Calculated properties

[DFT (PBEsol)] Al2IrFe (Fm-3m): largest local magnetic moment (spin contribution) = 0.207 μ_B
[PBE+D3(BJ)] TaNbWSe2S4 (Cm): average distance from S to its 3 nearest neighbors = 2.455 angstrom, average distance from Se to its 3 nearest neighbors = 2.560 angstrom
[DFT-LDA] InAlMg5 (C2/m): electronic DOS in a window of about ±0.4 eV centered on the Fermi energy = 0.350 states/eV per atom
[WC] TiCu2 (Cmcm): electronic DOS in a window of about ±0.2 eV centered on the Fermi energy = 0.570 states/eV per atom
[DFT (PBE)] ordered Cd0.25Zn0.75O (P3m1), neutral antisite Zn on the Cd sublattice, 32-atom simulation cell, with respect to the elemental phases (remark: doubtful: it includes the strain energy of another functional's geometry): ΔE_f = -1.63 eV
[DFT (PBEsol)] ordered MgGe0.5Si0.5O3 (R3), neutral antisite Mg on the Ge sublattice, 40 atoms/cell: total spin magnetic moment of the cell = 2 μ_B, largest local magnetic moment (spin contribution) = 0.155 μ_B
[PBEsol+D3(BJ)] Na2HF (P4/mmm), (110) surface, 4.7 Å film: ionization potential = 4.61 eV
[DFT (PBE)] Na4SiGeSO5 (Cm): conduction-band effective mass = 0.45 m_0
[DFT (PBEsol)] PtTi, (100)-cut slab, ca. 9 Å thick, outermost platinum exchanged for nickel: workfunction = 4.10 eV
[DFT (PBE)] VNbO4 (I-4m2), (100) surface, 7.7 Å film: magnetic moment per atom = 0.33 μ_B/atom
[DFT (PBEsol)] ordered Ga0.5Al0.5 (Cmmm), (100) surface, t_film = 10.1 Å: workfunction = 4.32 eV
[optB88-vdW] ordered In0.5Ga0.5Se (P3m1), Ga-site Fe (site 1 of 2), site fraction 1/8 (remark: doubtful: it includes the strain energy of another functional's geometry): substitution energy = 1.80 eV
[DFT-LDA] ordered In0.75Ga0.25N (P63mc), neutral interstitial O, 32 atoms/cell: computed energy separation between the highest filled and lowest empty states = 0.179 eV, computed maximum bandgap in the neighbourhood of the Fermi energy = 0.201 eV
[HSE06@PBE] GaIn5Se4S2 (Cm), 2D slab, layer count 1: computed E_gap = 2.29 eV
[r2SCAN meta-GGA] hexagonal FeGe: electronic DOS in a window of about ±0.4 eV centered on the Fermi energy = 0.547 states/eV per atom, electron spin polarization in an energy window around E_F = -6.36 %, largest local magnetic moment (spin contribution) = 2.303 μ_B [lab value: ordered moment = 1.6 μB (single crystal, for Fe, 4.2 K, single-crystal neutron diffraction)]
[DFT (PBEsol)] MgCd3SnSiO8 (R3m): direction-averaged hole mass m_h (harmonic mean) = 1.305 m_0, enthalpy of mixing ΔH_mix from the F-43m end members Mg4SnSiO8 and Cd4SnSiO8 = 21.75 meV/atom
[DFT (PBEsol)] MgCaO4 (P21/c): shortest nearest-neighbor distance = 1.486 angstrom
[revTPSS] Pt6NiCoSi8 (Cm) (remark: doubtful: it includes the strain energy of another functional's geometry): enthalpy of mixing ΔH_mix from the Pm end members NiPt3Si4 and CoPt3Si4 = -1.655 meV/atom
[DFT (PBEsol)] Ba2F2BrCl (P4mm), Cl-site Se, site fraction 1/4: unit cell dimension a = 4.415 angstrom, c-axis length = 7.360 angstrom, ⟨d_NN⟩ (dopant site, 9-fold coordination) = 3.339 angstrom, relative variation of the volume per atom = 1.275 %
[DFT (PBE)] ordered LiGa0.5Al0.5Te2 (I-4), neutral Al monovacancy, 32 atoms/cell (remark: doubtful): total spin magnetic moment of the cell = 0.917 μ_B
[DFT (PBE)] ordered Hf0.5Ti0.5GeSi (C2), (100) surface, t_film = 8.8 Å: surface energy γ = 1.47 J/m2
[DFT (PBE)] ordered Hf0.5Ti0.5O2 (P-421m), (100) surface, t_film = 4.7 Å (remark: doubtful: it includes the strain energy of another functional's geometry): surface energy γ = 0.91 J/m2
[PET-OMAD-S (machine-learned potential)] Ta2W (Fmmm), (010) surface, t_film = 4.6 Å: surface energy γ = 2.78 J/m2
[DFT-LDA] B2NP (R3m), (11-20) surface, t_film = 4.3 Å (remark: doubtful: it includes the strain energy of another functional's geometry): surface energy γ = 1.30 J/m2